Simulation summary

| Crystal | Space group | Case | experimental value | Method | Volume per atom [Å^3/atom] |
|---|---|---|---|---|---|
| LaHfN2F | Imma, #74 | - | - | HSE06 | 14.4 |
| La4Y2O9 | C2/m, #12 | - | - | PBE | 16.1 |
| V2CrC2 | Cmcm, #63 | - | - | r²SCAN | 9.4 |
| Pt3Ga | I4/mcm, #140 | - | Pt3Ga (P4/mbm): volume = 14.76 Å³/atom (diffraction) | PBE | 15.4 |
| monoclinic beta-MoO3 | - | spin-restricted | MoO3 (Pnma): volume = 12.68 Å³/atom (diffraction) | r2SCAN+U | 13.2 |
| Sr3CuFe2O8 | P4/mmm | - | - | r²SCAN | 12.3 |
| CaTa2S4 | Pnnm | - | - | r²SCAN | 19.8 |
| BeP3 | I-42d, #122 | - | - | r²SCAN | 16.1 |
| BeAlP2 | I-42d, #122 | - | - | r²SCAN | 17.7 |
| KMgPd2H6 | Fm-3m, #225 | - | - | r²SCAN | 9.8 |
| Na2CrReO6 | P2_1/c, #14 | - | - | r2SCAN+U | 10.7 |
| PdRuF6 | R-3, #148 | - | - | r²SCAN | 13.1 |
| (H3O)2Ca(SO4)2 | P-1, #2 | - | - | r2SCAN+D3 | 11.3 |
| RbPdAuCl4 | C2/c, #15 | - | - | r²SCAN | 28.4 |
| BaNi2V2O8 | R-3, #148 | - | volume = 12.55 Å³/atom (diffraction) | r2SCAN+U | 12.7 |
| KB2F7 | C2, #5 | - | - | PBE | 21.4 |
| AgScO2 | P6_3/mmc, #194 | - | - | PBE | 14.1 |
| InF | P4/nmm, #129 | - | - | r2SCAN+U | 19.8 |
| BeCN2 | P2_1/c, #14 | - | - | r²SCAN | 7.5 |
| LiPbLuF6 | P-6, #174 | - | - | PBE0 | 12.9 |
| Li4CoO2F3 | R-3m, #166 | spin-restricted | - | r2SCAN+rVV10 | 7.9 |
| Th2Co14Ni3 | R-3m, #166 | - | - | r²SCAN | 12.8 |
| LiUSe2 | R-3m, #166 | - | - | HSE06 | 24.6 |
| Cr5O12 | Fmm2 | - | - | r2SCAN+rVV10 | 12.0 |
| NaBiMn2O6 | R3 | - | - | r2SCAN+U | 10.7 |
| Rb3VF5 | P4/mmm, #123 | - | - | r2SCAN+U | 18.6 |
| Pd3S4Cl2 | C2/m, #12 | - | - | rev-vdW-DF2 | 20.2 |
| LiRuGe | P4/nmm, #129 | - | - | PBE | 16.6 |
| ordered Rb0.5Na0.5PO3 | P1, #1 | - | - | r²SCAN | 15.0 |
| AgBS2 | R3 | - | - | HSEsol | 26.2 |
| RbOsCl6 | P4/nmm | - | - | r2SCAN+rVV10 | 28.6 |
| La3Ni5Zn4 | Cm, #8 | spin-restricted | - | r²SCAN | 16.9 |